Computed values

C3H14F2N2O13S2U2 [P21] / r²SCAN+rVV10 shifted to the HSE06 gap / n(0): 1.65 / electronic part of the relative permittivity (ε_el): 2.74 / index of refraction at 589 nm: 1.68 / long-wavelength refractive-index anisotropy: 0.078 / birefringence Δn at 589 nm: 0.075 / Abbe value: 42
Ho2BaTe4 [#62] / r²SCAN+rVV10 shifted to the HSE06 gap / n(0): 2.76 / electronic part of the relative permittivity (ε_el): 7.60 / index of refraction at 589 nm: 3.18 / long-wavelength refractive-index anisotropy: 0.064 / birefringence Δn at 589 nm: 0.165 / energy at which direct absorption first reaches 1 per micrometre: 2.12 eV
rock-salt CaTe [Fm-3m] / r²SCAN+rVV10 / G-modulus: 27.4 GPa / Young modulus: 67.5 GPa / Poisson ratio: 0.23 / D_calc: 4.35 g/cm³ / modulus of hydrostatic compression: 41.6 GPa / universal anisotropy index A^U: 0.58 [experimental value: density = 4.33 g/cm³ (B1), bulk modulus = 41.8 GPa (high-pressure X-ray diffraction)]
SnMgTl2Se4 [#121] / r²SCAN+rVV10 / electron effective mass for density of states calculations: 0.39 m0 / N_C (300 K): 6.2e+18 cm⁻³ / splitting between the lowest and second-lowest conduction bands: 1.21 eV / valence-band hole effective mass: 0.50 m0 / valence band DOS mass: 0.70 m0 / hole effective density of states (Nv) at 300 K: 1.5e+19 cm⁻³
Sn4Cu4Ho3 [#12] / r2SCAN meta-GGA / 5p orbital population per Sn atom (occupied states): 3.2 / band center ε_5p − E_F of occupied Sn states: -2.83 eV
Sr2Rh3As4 [P4mm] / r2SCAN meta-GGA / strontium 4d density of states at the Fermi energy per eV per strontium atom: 0.25 / rhodium 4d density of states at the Fermi energy per eV per rhodium atom: 0.70 / arsenic 4s density of states at the Fermi energy per eV per arsenic atom: 0.012 / arsenic 4p density of states at the Fermi energy per eV per arsenic atom: 0.30
Be2LiRbCl6 [#148] / HSE06 hybrid DFT / calculated minimum direct energy gap: 7.24 eV / calculated band gap with SOC: 7.14 eV
Ta2Li16ON8 [#148] / r2SCAN meta-GGA / electron effective mass for density of states calculations: 1.8 m0 / N_C (300 K): 6e+19 cm⁻³ / splitting between the lowest and second-lowest conduction bands: 0.54 eV / valence-band hole effective mass: 4.8 m0 / valence band DOS mass: 12 m0 / hole effective density of states (Nv) at 300 K: 1e+21 cm⁻³
RhPdTe [#62] / r2SCAN meta-GGA / enthalpy of formation: -0.30 eV/atom
VEuSrO2Br2 [#107] / r²SCAN+U / effective mass of electrons in the (001) plane: 2.0 m0 / electron effective mass along the c axis: 0.40 m0
VSc3O6 [#148] / r²SCAN+U / V_zz at the Sc nucleus: -3.19 ×10²¹ V/m² / EFG asymmetry parameter η at the Sc site: 0.66 / unsigned quadrupole coupling constant (QCC) of Sc: 17.0 MHz / frequency of the uppermost Sc NQR line: 3.47 MHz
VAg2RbS4 [#40] / r²SCAN + spin-orbit coupling / valence-band spin splitting Δ_v: 12 meV / energy separation of the spin-split conduction bands: 0.00 meV
Pd7Y3P4 [#12] / r2SCAN meta-GGA / CIELAB lightness L*: 71 / a* value: 0.00 / CIELAB b* (+ yellow, − blue): -1 / colour coordinate C* (CIELAB): 1
AuAgSr2 [#11] / r2SCAN meta-GGA / volume: 30.4 Å³/atom
InIr2Mg2 [#71] / r2SCAN meta-GGA / real relative permittivity (n² − k²) at 633 nm: -1.4 / imaginary permittivity ε″ at 633 nm: 21
ordered Hf1.5Zr0.5Rh [#123] / r2SCAN meta-GGA / V_zz at the Zr nucleus: 6.58 ×10²¹ V/m² / EFG asymmetry parameter η at the Zr site: 0.00 / unsigned quadrupole coupling constant (QCC) of Zr: 28.0 MHz / frequency of the uppermost Zr NQR line: 8.40 MHz / V_zz at the Rh nucleus: -2.99 ×10²¹ V/m² / EFG asymmetry parameter η at the Rh site: 0.00
Zn2Mo3N [#213] / r2SCAN meta-GGA / imaginary part of the interband dielectric function at 3 eV: 18 / imaginary part of the interband dielectric function at 5 eV: 9.3
Cd3Tl2Sb3 [C2/m] / r²SCAN+rVV10 / second-order elastic constant C11: 61.8 GPa / second-order elastic constant C12: 32.1 GPa / second-order elastic constant C13: 30.9 GPa / second-order elastic constant C22: 67.5 GPa / second-order elastic constant C23: 36.5 GPa / second-order elastic constant C33: 60.9 GPa
Sc3CaS4 [#65] / r2SCAN meta-GGA / second-order elastic constant C44: 42.1 GPa / second-order elastic constant C55: 95.6 GPa / second-order elastic constant C66: 42.7 GPa
Al2Ba3 [#65] / r2SCAN meta-GGA / reflectivity at 450 nm: 43 % / reflectivity at 550 nm: 47 % / reflectivity at 633 nm: 49 % / reflectivity at 650 nm: 49 %
Li3Dy2HoSe6 [C2/m] / r2SCAN meta-GGA / electron effective mass along the b axis: 0.40 m0 / electron effective mass along a: 0.41 m0 / out-of-plane (⊥ ab) electron effective mass m*: 0.54 m0
Mg2V2O7 [C2/m] / r²SCAN shifted to the HSE06 gap / n(0): 2.06 / electronic part of the relative permittivity (ε_el): 4.23 / index of refraction at 589 nm: 2.14 / long-wavelength refractive-index anisotropy: 0.026 / birefringence Δn at 589 nm: 0.011 / Abbe value: 18
Fr6ICl5 [#12] / r²SCAN+rVV10 / mean net atomic charge of Fr from Bader analysis: 0.86 e / mean net atomic charge of I from Bader analysis: -0.80 e / mean net atomic charge of Cl from Bader analysis: -0.87 e
Cu3Cs3As2 [#166] / HSE06 hybrid DFT / calculated electronic band gap: 2.02 eV
discandium carbide [#166] / r2SCAN meta-GGA / reflectivity at 450 nm: 28 % / reflectivity at 550 nm: 35 % / reflectivity at 633 nm: 41 % / reflectivity at 650 nm: 42 %
PtTi2 [#139] / r2SCAN meta-GGA / calculated electronic band gap: 0.00 eV
Fe5V5Si6 [#38] / r2SCAN meta-GGA / ρλ product along the least favorable axis: 33.8 ×10⁻¹⁶ Ω m² / transport spin polarisation: -11 %
Pt8Nb [#139] / r2SCAN meta-GGA / ρλ product along the least favorable axis: 8.54 ×10⁻¹⁶ Ω m²
La5Pt2As [I4/mcm] / r2SCAN meta-GGA / calculated electronic band gap: 0.00 eV
Zn6Au5Mn [#71] / r2SCAN meta-GGA / mean Bader atomic volume of manganese: 12.4 Å³ / mean Bader atomic volume of gold: 20.2 Å³ / mean Bader atomic volume of zinc: 12.1 Å³
YbCdO2H2Br2 [#156] / r²SCAN+rVV10 / reflectivity at 450 nm: 11 % / reflectivity at 550 nm: 12 % / reflectivity at 633 nm: 12 % / reflectivity at 650 nm: 11 %
ScCuSe2 [#12] / HSE06 hybrid DFT / calculated minimum direct energy gap: 1.61 eV / calculated band gap with SOC: 1.48 eV